Simulation summary

Pt3AuAs8 (space group R-3) / DFT (r2SCAN) / formation energy from the elements: -0.44 eV/atom
LiLaRu$_{2}$O$_{6}$ (space group P4/mmm) / SevenNet-l3i5 (machine-learned potential) / C44: 13.97 GPa / Poisson's ratio (Hill): 0.415 / v$_{L}$ (polycrystal): 5.903 km/s / polycrystalline shear wave velocity: 2.254 km/s / elastic-constant Debye temperature T$_{D}$: 329.6 K
MgHgSeTe (space group P3m1) / DFT (PBEsol) / average volume per atom: 30.7 A^3/atom
In$_{2}$Ga$_{2}$SeTe$_{3}$ (space group R3m), under biaxial strain of -2.4% in the (0001) plane / DFT (PBEsol) / average of the two in-plane principal stresses (tension taken as positive): -1.786 GPa
Fe$_{7}$Ir$_{3}$PdNi$_{3}$ (space group P4mm) / DFT (r2SCAN) / net magnetic moment μ: 1.82 μ_B/atom
Rb$_{2}$AgBr$_{7}$ (space group I4/mmm) / evGW0@PBEsol / theoretical minimum direct band gap: 1.885 eV
Co$_{4}$PtNi$_{4}$ (space group I4/mmm) / SevenNet-l3i5 (machine-learned potential) / G$_{VRH}$: 102.6 GPa / VRH-averaged elastic modulus E: 268.2 GPa / C11: 389.0 GPa / C12: 100.9 GPa / C13: 195.0 GPa / C33: 322.9 GPa
HoCsSe$_{2}$ (space group R$\bar{3}$m) / hybrid DFT (HSE06) / theoretical band gap: 2.49 eV
Zr2Si (space group I4/mcm) / DFT (r2SCAN) / average volume per atom: 19.4 A^3/atom [observed: volume = 19.39 Å³/atom (diffraction)]
spinel-type dilithium molybdate / PBEsol+U / bulk modulus K: 71 GPa
Ge$_{2}$S$_{3}$Se, two-dimensional crystal, lattice parameters set to Sn$_{2}$S$_{3}$Se values / hybrid DFT (HSE06) / theoretical band gap: 1.28 eV
VSeS (space group R$\bar{3}$m) / MS-B86bl / density of states within about 0.4 eV of the Fermi energy: 0.520 states/eV per atom / spin polarization near the Fermi level: 37.67 % / maximum spin magnetic moment on a single atom: 1.065 μ_B
thortveitite-type manganese pyrovanadate, under biaxial strain of -0.8% in the (001) plane / hybrid DFT (HSE06) / average volume per atom: 12.8 A^3/atom [observed: unstrained Mn2V2O7 (C2/m): volume = 12.85 Å³/atom (diffraction)]
CuCNSe (space group P6$_{3}$mc), lattice parameters set to CuCNS values / SCAN+rVV10 / median optical transition energy: 5.412 eV
V$_{2}$Pt$_{6}$B (space group Fm$\bar{3}$m) / DFT (PBEsol) / average volume per atom: 14.1 A^3/atom
V$_{5}$MoRu$_{4}$ (space group P4/mmm) / DFT (r2SCAN) / density: 9.276 g/cm³ / mean distance to the closest neighbouring atom: 2.583 Å / lattice constant a: 3.001 Å / cell parameter along the c axis: 15.01 Å / average distance from the Mo site to its 8 nearest neighbors: 2.591 Å
joséite-B (Bi$_{4}$Te$_{2}$S) / DFT (LDA) / G$_{VRH}$: 25.44 GPa / VRH-averaged elastic modulus E: 64.59 GPa / C11: 90.48 GPa / C12: 28.06 GPa / C13: 34.39 GPa / C33: 54.87 GPa
HgGa$_{4}$As$_{4}$S (space group R3m) / PET-OMat-S (machine-learned potential) (remark: without LO-TO splitting) / highest optical phonon frequency at Γ: 333 cm-1
Pd$_{4}$AuCuSn$_{2}$ (space group Pmmm), under biaxial strain of -3% in the (001) plane / DFT (r2SCAN) / average volume per atom: 15.9 A^3/atom
RbKS (space group Pnma) / PET-OMat-S+D3(BJ) (machine-learned potential) / average volume per atom: 31.7 A^3/atom
C$_{7}$H$_{5}$IO$_{2}$ (space group P2$_{1}$) / HSE06+D3(BJ) (remark: doubtful) / directionally averaged hole effective mass (harmonic mean): 1.967 m_e
Hf$_{3}$TiO$_{8}$ (space group Cmmm) / hybrid DFT (HSE06) / theoretical band gap: 3.24 eV
MgPb2ZnS4 (space group I-4), at 2 GPa / hybrid DFT (HSE06) / theoretical band gap: 2.01 eV
La$_{2}$Li$_{3}$AlSn$_{4}$ (space group P$\bar{4}$m2) / DFT (r2SCAN) / lattice constant a: 4.510 Å / cell parameter along the c axis: 11.47 Å / density: 5.699 g/cm³ / mean distance to the closest neighbouring atom: 2.822 Å